When Ba4SiF4 (space group #12) is calculated with DFT (PBEsol), the theoretical density is 4.317 g/cm³, the average nearest-neighbor distance is 2.690 angstrom, the lattice parameter a is 14.76 angstrom, the unit-cell parameter b is 3.995 angstrom, the unit-cell parameter c is 9.964 angstrom and the interaxial angle β in the conventional cell is 121.1 deg.
When Sn2Te3 (space group #166) is calculated with DFT (PBEsol), the theoretical density is 6.680 g/cm³, the average nearest-neighbor distance is 2.970 angstrom, the lattice parameter a is 4.220 angstrom, the unit-cell parameter c is 59.98 angstrom and the average distance from the Sn site to its 6 nearest neighbors is 3.048 angstrom.
When BaCaTe2 (space group #123) is calculated with DFT (r2SCAN), the theoretical density is 4.617 g/cm³, the average nearest-neighbor distance is 3.386 angstrom, the lattice parameter a is 4.793 angstrom, the unit-cell parameter c is 6.773 angstrom and the average distance from the Ca site to its 6 nearest neighbors is 3.388 angstrom.
Experiment gives ZnSe (F-43m) a density of 5.27 g/cm³ (Irtran 4). When ZnSe (space group #160) is calculated with hybrid DFT (HSE06), the theoretical density is 5.172 g/cm³, the average nearest-neighbor distance is 2.468 angstrom, the lattice parameter a is 4.028 angstrom, the unit-cell parameter c is 29.69 angstrom and the average distance from the Se site to its 4 nearest neighbors is 2.469 angstrom.
Experiment gives CdSe (P63mc) a density of 5.74 g/cm³ (300 K). We ran DFT (PBEsol) on CdSe (space group #194) and found that its theoretical density is 7.050 g/cm³, its average nearest-neighbor distance is 2.825 angstrom, its lattice parameter a is 3.983 angstrom, its unit-cell parameter c is 6.561 angstrom and its average distance from the Cd site to its 8 nearest neighbors is 2.939 angstrom.
In experiments on LuSI (hexagonal), the density is 5.7 g/cm³ (X-ray density). When LuSI (space group #166) is calculated with rev-vdW-DF2, the theoretical density is 6.232 g/cm³, the average nearest-neighbor distance is 2.815 angstrom, the lattice parameter a is 4.345 angstrom, the unit-cell parameter c is 32.65 angstrom and the average distance from the Lu site to its 4 nearest neighbors is 2.661 angstrom.
We ran DFT (r2SCAN) on In5AlP5As (space group #156) and found that its theoretical density is 4.557 g/cm³, its average nearest-neighbor distance is 2.515 angstrom, its lattice parameter a is 4.136 angstrom, its unit-cell parameter c is 20.44 angstrom and its average distance from the In site to its 4 nearest neighbors is 2.558 angstrom.
We ran DFT (PBEsol) on Mo17O47 (space group #10) and found that its theoretical density is 4.651 g/cm³, its average nearest-neighbor distance is 1.864 angstrom, its lattice parameter a is 12.29 angstrom, its unit-cell parameter b is 3.773 angstrom, its unit-cell parameter c is 18.80 angstrom and its interaxial angle β in the conventional cell is 102.6 deg.
We ran DFT (r2SCAN) on Zr3Mo13 (space group #38) and found that its theoretical density is 9.528 g/cm³, its average nearest-neighbor distance is 2.732 angstrom, its lattice parameter a is 9.051 angstrom, its unit-cell parameter b is 6.434 angstrom, its unit-cell parameter c is 9.104 angstrom and its average distance from the Zr site to the atoms in its nearest-neighbour shell is 2.887 angstrom.
We ran DFT (r2SCAN) on W2Ta2C3 (space group #12) and found that its theoretical density is 15.48 g/cm³, its average nearest-neighbor distance is 2.136 angstrom, its lattice parameter a is 10.31 angstrom, its unit-cell parameter b is 3.074 angstrom, its unit-cell parameter c is 5.265 angstrom and its interaxial angle β in the conventional cell is 100.1 deg.
We ran DFT (PBEsol) on CrNi6Pb (space group #123) and found that its theoretical density is 10.67 g/cm³, its average nearest-neighbor distance is 2.473 angstrom, its lattice parameter a is 3.626 angstrom, its unit-cell parameter c is 7.237 angstrom and its average distance from the Pb site to its 12 nearest neighbors is 2.646 angstrom.
When C4H8CuN2O4 (space group #14) (pressurized to 4 GPa) is calculated with HSE06+D3, the theoretical density is 2.561 g/cm³, the average nearest-neighbor distance is 1.162 angstrom, the minimum distance from N to its nearest neighbors is 1.017 angstrom, the longest N bond length in the first coordination shell is 1.018 angstrom and the relative volume change is -12.62 %.
We ran DFT (PBEsol) on CeNiAs2 (space group #129) and found that its theoretical density is 7.925 g/cm³, its average nearest-neighbor distance is 2.625 angstrom, its lattice parameter a is 3.926 angstrom, its unit-cell parameter c is 9.480 angstrom and its average distance from the Ni site to its 8 nearest neighbors is 2.576 angstrom.
When Ga3In4BN8 (space group #156) is calculated with DFT (r2SCAN), the theoretical density is 6.382 g/cm³, the average nearest-neighbor distance is 1.942 angstrom, the lattice parameter a is 3.313 angstrom, the unit-cell parameter c is 21.67 angstrom and the average distance from the In site to its 4 nearest neighbors is 2.113 angstrom.
We ran DFT (r2SCAN) on CaIrP (space group #26) and found that its theoretical density is 7.518 g/cm³, its average nearest-neighbor distance is 2.511 angstrom, its lattice parameter a is 4.406 angstrom, its unit-cell parameter b is 8.087 angstrom, its unit-cell parameter c is 6.528 angstrom and its average distance from the Ir site to its 3 nearest neighbors is 2.304 angstrom.
When Hf2FeCo2 (space group Immm) is calculated with DFT (PBEsol), the theoretical density is 12.18 g/cm³, the average nearest-neighbor distance is 2.437 angstrom, the lattice parameter a is 3.740 angstrom, the unit-cell parameter b is 5.020 angstrom, the unit-cell parameter c is 7.710 angstrom and the average distance from the Hf site to its 15 nearest neighbors is 2.930 angstrom.
We ran DFT (r2SCAN) on CoMnF6 (space group #148) and found that its theoretical density is 4.144 g/cm³, its average nearest-neighbor distance is 1.851 angstrom, its lattice parameter a is 4.886 angstrom, its unit-cell parameter c is 13.24 angstrom and its average distance from the Mn site to its 6 nearest neighbors is 1.832 angstrom.
As measured, V3AuN (Pm-3m) has a = 3.962 Å. We ran DFT (PBEsol) on V3AuN (space group #221) and found that its theoretical density is 10.00 g/cm³, its average nearest-neighbor distance is 2.124 angstrom, its lattice parameter a is 3.923 angstrom and its average distance from the V site to its 2 nearest neighbors is 1.962 angstrom.
When ZrCuSi (space group #194) is calculated with DFT (r2SCAN), the theoretical density is 6.412 g/cm³, the average nearest-neighbor distance is 2.487 angstrom, the lattice parameter a is 3.971 angstrom, the unit-cell parameter c is 6.937 angstrom and the average distance from the Zr site to its 12 nearest neighbors is 2.875 angstrom.
When Ta2Cr2AlC3 (space group P63/mmc) is calculated with DFT (PBEsol), the theoretical density is 9.771 g/cm³, the average nearest-neighbor distance is 2.148 angstrom, the lattice parameter a is 3.026 angstrom, the unit-cell parameter c is 22.68 angstrom and the average distance from the Ta site to its 6 nearest neighbors is 2.205 angstrom.
When CdSb2 (space group #205) is calculated with DFT (r2SCAN), the theoretical density is 6.733 g/cm³, the average nearest-neighbor distance is 2.855 angstrom, the lattice parameter a is 7.055 angstrom and the closest interatomic contact involving cadmium is 2.949 angstrom.
We ran DFT (r2SCAN) on Ga8N3Sb5 (space group #156) and found that its theoretical density is 5.725 g/cm³, its average nearest-neighbor distance is 2.285 angstrom, its lattice parameter a is 3.968 angstrom, its unit-cell parameter c is 25.71 angstrom and its average distance from the N site to its 4 nearest neighbors is 2.216 angstrom.
When BaScPd2Sb2 (space group P-3m1) is calculated with DFT (r2SCAN), the theoretical density is 7.167 g/cm³, the average nearest-neighbor distance is 2.880 angstrom, the lattice parameter a is 4.606 angstrom, the unit-cell parameter c is 8.055 angstrom and the average distance from the Sc site to its 12 nearest neighbors is 3.036 angstrom.
We ran DFT (r2SCAN) on RuSi2 (space group #225) and found that its theoretical density is 5.834 g/cm³, its average nearest-neighbor distance is 2.441 angstrom, its lattice parameter a is 5.636 angstrom and its average distance from the Ru site to its 8 nearest neighbors is 2.441 angstrom.